Computed values

Pb$_{2}$S$_{3}$TeZn$_{2}$ (#156) was studied in PET-OMat-S (machine-learned potential) (remark: without LO-TO splitting), where its highest Γ-point phonon frequency equals 266 1/cm.
K$_{2}$NbO$_{6}$Ta (#123) was studied in DFT-PBEsol (remark: without LO-TO splitting), where its highest Γ-point phonon frequency equals 819 1/cm.
CoSb$_{2}$Sn (#160) was studied in PET-OMat-S (machine-learned potential) (remark: without LO-TO splitting), where its highest Γ-point phonon frequency equals 227 1/cm.
HgMgSeTe (#156) was studied in DFT-PBEsol (remark: without LO-TO splitting), where its highest Γ-point phonon frequency equals 280 1/cm.
1T-hafnium diselenide (#164) was studied in DFT (LDA) (remark: without LO-TO splitting), where its highest Γ-point phonon frequency equals 220 1/cm.
In the lab, unstrained Sb2Te3 (R-3m) shows a highest zone-centre phonon of 166.4 cm⁻¹ (Raman). Within PBE+D3(BJ), Sb2Te3 (R-3m) (+2% biaxial strain in the (0001) plane) (remark: without LO-TO splitting) is found to have a highest Γ-point phonon frequency of 160 1/cm.
WMoAl4 (F222) was studied in SevenNet-l3i5 (machine-learned potential) (remark: without LO-TO splitting), where its highest Γ-point phonon frequency equals 355 1/cm.
Measurements on Sc (P63/mmc) at ambient pressure find a highest zone-centre phonon of 230.5 cm⁻¹ (inelastic neutron scattering). Within DFT-PBE, hcp Sc (P63/mmc) (at 6 GPa) (remark: without LO-TO splitting) is found to have a highest Γ-point phonon frequency of 256 1/cm.
AlGaSe$_{4}$Zn (#82) was studied in PET-OMat-S+D3(BJ) (machine-learned potential) (remark: without LO-TO splitting), where its highest Γ-point phonon frequency equals 372 1/cm.
Within PET-MAD-S 1.6 (machine-learned potential), Pt$_{2}$Si$_{3}$ (#194) (biaxially strained by +1.6% in the (0001) plane) (remark: without LO-TO splitting) is found to have a highest Γ-point phonon frequency of 333 1/cm.
SSeSn$_{3}$Te (#44) was studied in PET-OMat-S (machine-learned potential) (remark: without LO-TO splitting), where its highest Γ-point phonon frequency equals 163 1/cm.
Within DFT-PBEsol, B$_{4}$ThV (#65) (remark: without LO-TO splitting) is found to have a highest Γ-point phonon frequency of 908 1/cm.
Within vdW-DF-C09, SrInSn (P63/mmc) (remark: without LO-TO splitting) is found to have a highest Γ-point phonon frequency of 164 1/cm.
Within MACE-MPA-0 (machine-learned potential), NiCuAl2 (P4/mmm) (remark: without LO-TO splitting) is found to have a highest Γ-point phonon frequency of 328 1/cm.
Within PBE+D3(BJ), ordered In$_{0.5}$Ga$_{0.5}$Se (#186) (remark: without LO-TO splitting) is found to have a highest Γ-point phonon frequency of 264 1/cm.
Within r2SCAN+D3(BJ), AlCu2InO4 (P-3m1) (remark: without LO-TO splitting) is found to have a highest Γ-point phonon frequency of 772 1/cm.
Within PET-OMAD-S (machine-learned potential), Hg$_{3}$S$_{2}$Se$_{2}$Zn (#139) (remark: without LO-TO splitting) is found to have a highest Γ-point phonon frequency of 241 1/cm.
PbS$_{2}$Sn (#25) was studied in DFT-PBE (remark: without LO-TO splitting), where its highest Γ-point phonon frequency equals 130 1/cm.
CoCs$_{2}$CuF$_{6}$ (#225) was studied in PET-OMat-S (machine-learned potential) (remark: without LO-TO splitting), where its highest Γ-point phonon frequency equals 330 1/cm.
Within EAM (force field), TaTi$_{3}$W$_{4}$ (#65) (remark: without LO-TO splitting) is found to have a highest Γ-point phonon frequency of 272 1/cm.
Within PET-OMAD-S (machine-learned potential), CdMgTe$_{4}$Zn$_{2}$ (#6) (remark: without LO-TO splitting) is found to have a highest Γ-point phonon frequency of 261 1/cm.
GeHfO$_{3}$ (#221) (in the unit cell of GeTiO$_{3}$) was studied in DFT-PBEsol (remark: without LO-TO splitting), where its highest Γ-point phonon frequency equals 902 1/cm.
Measurements on TiO2 (P42/mnm) find a highest zone-centre phonon of 826 cm⁻¹ (rutile, single crystal, B2g mode). Within DFT (LDA), rutile TiO2 (P42/mnm) (remark: without LO-TO splitting) is found to have a highest Γ-point phonon frequency of 820 1/cm.
Experimentally, unstrained AlAs (zinc blende, F-43m) has a highest zone-centre phonon of 363 cm⁻¹ (Raman). Within DFT-PBE, zinc-blende AlAs (F-43m) (-1.5% biaxial strain in the (001) plane) (remark: without LO-TO splitting) is found to have a highest Γ-point phonon frequency of 354 1/cm.
Within PET-MAD-S 1.6+D3(BJ) (machine-learned potential), Al$_{3}$As$_{2}$Sb (#44) (uniaxial ε_[100] = +2.4%, ε$_{⊥}$ = 0) (remark: without LO-TO splitting) is found to have a highest Γ-point phonon frequency of 346 1/cm.
Within DFT-PBE, ordered Mg$_{0.5}$Cd$_{0.5}$F$_{2}$ (#65) (in the unit cell of MgZnF$_{4}$) (remark: without LO-TO splitting) is found to have a highest Γ-point phonon frequency of 630 1/cm.
Cl$_{6}$GaLiNi (#163) was studied in MACE-MPA-0 (machine-learned potential) (remark: not the ground state; without LO-TO splitting), where its highest Γ-point phonon frequency equals 293 1/cm.
Within PET-MAD-S 1.6+D3(BJ) (machine-learned potential), AsGaInP (#25) (biaxially strained by +1% in the (100) plane) (remark: without LO-TO splitting) is found to have a highest Γ-point phonon frequency of 320 1/cm.
Bi$_{2}$O$_{2}$Pd$_{3}$ (#166) was studied in SevenNet-l3i5 (machine-learned potential) (remark: without LO-TO splitting), where its highest Γ-point phonon frequency equals 395 1/cm.
Within PET-OMAD-S (machine-learned potential), HfZr5N6 (C2/m) (remark: without LO-TO splitting) is found to have a highest Γ-point phonon frequency of 539 1/cm.
hcp iridium (biaxially strained by +2% in the (0001) plane, cell otherwise fixed) was studied in PET-MAD-S 1.6 (machine-learned potential) (remark: without LO-TO splitting), where its highest Γ-point phonon frequency equals 192 1/cm.
Within PET-OMAD-S+D3(BJ) (machine-learned potential), HgZnSeTe (R3m) (remark: without LO-TO splitting) is found to have a highest Γ-point phonon frequency of 218 1/cm.